Calculated properties

compound  symmetry  system  method  remark  result  measured
Mg2Cd2Zn3O7  R3m  +1.2% biaxial strain in the (0001) plane  PBE  -  V/N 13.8 Å³ per atom  -
MgZnO2  R3m  +2.4% biaxial strain in the (0001) plane  PBEsol  -  V/N 12.2 Å³ per atom  -
hexagonal-diamond Ge  P6₃/mmc  -  PET-MAD-S 1.6 (machine-learned potential)  -  V/N 23.0 Å³ per atom  Ge (Fd-3m): volume = 22.63 Å³/atom (diffraction)
ZrTiCu2  P4mm  -0.5% biaxial strain in the (001) plane  MACE-MPA-0 (machine-learned potential)  -  V/N 16.1 Å³ per atom  -
In₃GaAs₂Bi₂  R3m  with the lattice vectors of In₃GaAs₂Sb₂  PBE  -  average nearest-neighbor distance 2.681 angstrom; mean distance d_avg of the 4 nearest atoms from the Bi site 2.795 angstrom  -
Si₃NbSe₈  Pm3̄m  under 4.5 GPa  PET-OMat-S (machine-learned potential)  -  V/N 20.6 Å³ per atom  -
SnO₂  P4₂/nmc  -  PBE  without LO-TO splitting  ω_max(Γ) 663 cm⁻¹  SnO2 (rutile, P42/mnm): highest zone-centre phonon = 777 cm⁻¹ (single crystal, B2g mode)
Ni₂Pt₃CoFe₂  Pmmm  -  EAM (force field)  -  arithmetic mean of the Voigt and Reuss shear moduli 46.16 GPa; E_Hill 128.3 GPa; Poisson's ratio (Voigt–Reuss–Hill average) 0.390; polycrystalline P-wave velocity 4.146 km s⁻¹; transverse elastic wave velocity in the polycrystal 1.764 km s⁻¹; θ_D from elastic constants 257.7 K  -
Co4Cu  Cm  -  PBEsol  -  ΔH_f 0.09 eV/atom  -
Al₂YSc₃N₆  Cm  -  PBEsol  -  a-axis lattice constant 11.49 angstrom; lattice constant b 3.480 angstrom; cell parameter along the c axis 7.814 angstrom; density ρ 3.857 g cm⁻³; average nearest-neighbor distance 1.991 angstrom; conventional-cell β 94.52 °  -
Fe₂Na₂O₃F₂  C2/m  -  r2SCAN  -  maximum local spin moment 3.940 μB  -
ZrTaNbN3  C2/m  -  PBE  -  density ρ 10.04 g cm⁻³; a-axis lattice constant 5.515 angstrom; lattice constant b 9.470 angstrom; cell parameter along the c axis 5.453 angstrom; conventional-cell β 109.0 °  -
ZrSSe  P3m1  -  PBE+D3(BJ)  -  arithmetic mean of the Voigt and Reuss shear moduli 21.50 GPa; E_Hill 54.04 GPa; single-crystal elastic constant C11 116.3 GPa; single-crystal elastic constant C12 23.00 GPa; single-crystal elastic constant C13 12.15 GPa  -
Mg4Hg3O7  R-3m  -  PBE  -  density ρ 8.152 g cm⁻³; average nearest-neighbor distance 2.251 angstrom; a-axis lattice constant 3.155 angstrom; cell parameter along the c axis 57.49 angstrom; mean distance d_avg of the 6 nearest atoms from the Hg site 2.434 angstrom  -
RuTe₂  Pa3̄  -  PET-OMat-S (machine-learned potential)  -  arithmetic mean of the Voigt and Reuss shear moduli 75.38 GPa; E_Hill 184.9 GPa; single-crystal elastic constant C11 237.3 GPa; single-crystal elastic constant C12 50.18 GPa; single-crystal elastic constant C44 65.22 GPa; Poisson's ratio (Voigt–Reuss–Hill average) 0.226  -
NiCoSi₄  R3̄m  uniaxially strained by +0.75% along [112̄0]  PBE  -  V/N 13.0 Å³ per atom  -
ordered Ge₀.₅Sn₀.₅O₂  P4̄m2  -  PBE  -  ΔH_f -1.23 eV/atom  -
CdZnBe₂O₄  Pm  uniaxially strained by -0.5% along [100]  PBE  doubtful  m_h* (harmonic average over directions) 0.993 m_e  -
ZnMgSi₂N₄  Pc  +2.4% strain along the [010] axis, no transverse cell relaxation  PET-OMat-S (machine-learned potential)  -  total energy per atom referenced to zero strain 6.171 meV/atom; uniaxial stress (+ tensile, − compressive) 7.664 GPa  -
Zn2GaIn3O8  R-3m  +2.4% biaxial strain in the (0001) plane  AM05  -  total energy per atom referenced to zero strain 11.03 meV/atom; average in-plane stress (tensile positive) 6.090 GPa  -
willemite-II Si₃N₄  -  [001], [110] shear strain component = +1.12%  PBE  -  average nearest-neighbor distance 1.754 angstrom; shortest center-to-vertex distance in the N coordination polyhedron 1.752 angstrom; largest N–ligand distance in the first coordination shell 1.760 angstrom  -
Al₃CuCo  P3m1  -  SCAN  -  density of states within about 0.2 eV of the Fermi energy 0.253 states/eV per atom  -
Ta3Sb2  R-3m  -  r2SCAN  -  density of states within about 0.2 eV of the Fermi energy 0.539 states/eV per atom  -
WMo3O12  Pm  -  LDA  doubtful: it includes the strain energy of another functional's geometry  ΔH_f -2.24 eV/atom  -